DFT results

[PBEsol+SOC] Ba2AuAs in Fm-3m, no. 225 (remark: doubtful: it includes the strain energy of another functional's geometry): formation energy per atom = -0.92 eV/atom
[PBEsol] Tl2ZrCl4IBr in Cm, +4.5% biaxial strain in the (001) plane: calculated VBM–CBM gap = 2.34 eV
[SevenNet-0 (machine-learned potential)] Ca2TiO4 in Pbam, no. 55: atomic volume = 12.5 Å^3/atom
[PBEsol] BaFeO3 in Pm-3m, no. 221, -2.25% equibiaxial strain in (001), other strain components zero: magnetic moment per atom = 0.69 μB per atom; vs expt.: unstrained BaFeO3 (cubic perovskite, Pm-3m): saturation moment per atom = 0.7 μB (powder, in a saturating field, magnetisation)
[r²SCAN] Sr2ZnBiAs in Cmc21: atomic volume = 31.1 Å^3/atom
[MACE-MPA-0 (machine-learned potential)] TiPdNiSi in F-43m, no. 216: formation energy per atom = -0.53 eV/atom
[HSEsol] SrCaGa in P4/nmm: density of states N(E) averaged over approximately E_F ± 0.2 eV = 0.698 states/eV per atom
[r²SCAN+SOC] BaCaZn2Sn2 in P-3m1: atomic volume = 27.9 Å^3/atom
[r²SCAN] NiRh2 in I4/mmm, no. 139: density of states N(E) averaged over approximately E_F ± 0.2 eV = 1.541 states/eV per atom, average band velocity magnitude at E_F = 3.766 10⁵ m/s, direction-averaged Drude plasma frequency = 7.935 eV, in-plane Drude plasma frequency = 7.895 eV, intraband plasma frequency ω_p (E ∥ c) = 8.014 eV, ρ × λ (directional average) = 3.794 10⁻¹⁶ Ω m²
[PBEsol] Al3Ga2PAs4 in Imm2, no. 44: atomic volume = 22.3 Å^3/atom
[PET-OMat-S (machine-learned potential)] CoBi2O6 in P-31m, no. 162: atomic volume = 13.3 Å^3/atom
[optPBE-vdW] Ba2Ga3Si in P6/mmm, -2% biaxial strain in the (11-20) plane: density of states N(E) averaged over approximately E_F ± 0.4 eV = 0.495 states/eV per atom, energy relative to the unstrained structure = 6.975 meV/atom, mean in-plane normal stress in the tension-positive convention = -2.029 GPa
[MACE-MPA-0 (machine-learned potential)] AgCu8 in I4/mmm, no. 139: polycrystalline shear modulus in the Voigt-Reuss-Hill approximation = 44.46 GPa, Young's modulus (Voigt–Reuss–Hill average) = 119.2 GPa, second-order elastic constant C11 = 199.6 GPa, second-order elastic constant C12 = 65.37 GPa, second-order elastic constant C13 = 110.4 GPa, second-order elastic constant C33 = 152.0 GPa
[r²SCAN] Ti2PtRhCu2Al2 in P-4m2, no. 115: formation energy per atom = -0.73 eV/atom
[r²SCAN] ScZrSi2P2 in P4mm, on the lattice of ScZrSi2As2: mean nearest-neighbor separation = 2.624 Å, mean distance d_avg of the 9 nearest atoms from the P site = 2.986 Å
[PBEsol] CaZnBr2 in R-3m, no. 166, keeping the CaHgBr2 lattice (remark: without LO-TO splitting): highest-frequency Γ mode without LO–TO splitting = 242 cm^-1